| Crystal | Space group | Case | measured | Functional | Remark | net magnetic moment μ [μB per atom] |
|---|---|---|---|---|---|---|
| monoclinic CaMn2O3 | P21/m | - | - | DFT (r2SCAN) | - | 0.00 |
| rhombohedral FeO6RuTi2 | R3 | - | - | LDA+U | - | 0.40 |
| CrSBr | Pmmn | at 6 GPa | CrSBr (orthorhombic layered van der Waals, Pmmn) at ambient pressure: saturation moment per atom = 0.9167 μB (single crystal, in a saturating field, magnetization) | DFT (LDA) | - | 1.00 |
| hexagonal erbium disilicide | - | uniaxial [0001] strain of -2% | - | DFT (PBEsol) | - | 0.77 |
| hexagonal Fe2Pb | P63/mmc | - | - | DFT (PBEsol) | - | 1.53 |
| AgDyS2 | R-3m | - | - | DFT (LDA) | - | 1.25 |
| hexagonal CSTl2V | P-6m2 | - | - | DFT (r2SCAN) | - | 0.21 |
| tetragonal Co2NiRu | P4/mmm | - | - | DFT (PBE) | doubtful | 1.07 |